Simulation summary

GeSSe, two-dimensional crystal | HSE06 hybrid DFT | calculated band gap 0.80 eV
CsCl-type IrGa in No. 221 | r2SCAN meta-GGA | volume 13.9 Å³ per atom [measured: volume = 13.55 Å³/atom (diffraction)]
ottemannite tin sesquisulfide, +2.25% shear strain between [010] and [001] | DFT (PBE) (remark: doubtful) | mean electron mass 0.82 electron masses
GePtS2Se2 in P3m1, +3% biaxial strain in the (0001) plane | PBE+rVV10L (remark: doubtful: the average over energy may be far from the value at the Fermi level itself, and can even change the other way) | density of states within about 0.4 eV of the Fermi level 0.212 states/eV per atom
Zr$_2$WTiSi$_4$ in No. 6, -0.8% uniaxial strain along [100] | SevenNet-l3i5 (machine-learned potential) | volume 16.0 Å³ per atom
cubic perovskite BZO, started as P4mm | DFT (PBEsol) | lowest optical phonon at the zone centre (negative if imaginary) 88.59 cm⁻¹ | mean electronic relative permittivity 4.934 | long-wavelength refractive index (mean over directions) 2.221 | birefringence (extraordinary less ordinary index) 0.000 [measured: electronic permittivity = 4]
InBGaAl2N5 in R3m | PET-OMAD-S (machine-learned potential) | lowest optical phonon at the zone centre (negative if imaginary) 63.83 cm⁻¹
GeSb2Te4, sheet | rSCAN | calculated band gap 0.51 eV
TaMoS$_4$ in No. 187 | PBE+D3(BJ) | density of states within about 0.2 eV of the Fermi level 0.386 states/eV per atom
In$_2$Cd$_3$SnO$_8$ in No. 8 | SevenNet-0 (machine-learned potential) | shear modulus (Hill average) 25.01 GPa | Young's modulus (Hill average) 69.36 GPa | Poisson's ratio (Hill average) 0.387 | longitudinal speed of sound in a polycrystal 4.574 km/s | transverse speed of sound in a polycrystal 1.966 km/s | elastic Debye temperature 268.7 K
MnFe$_6$Co in No. 139 | DFT-LDA | density of states within about 0.4 eV of the Fermi level 1.203 states/eV per atom | spin polarisation near the Fermi level 23.11 % | largest spin moment on one atom 2.162 μB
Sn$_2$SSe in No. 25, -1.5% uniaxial strain along [010], other dimensions held | DFT (PBEsol) | mean distance to the nearest neighbour 2.844 Å | shortest distance from S to its first shell of neighbours 2.802 Å | longest distance from S to its first shell of neighbours 3.078 Å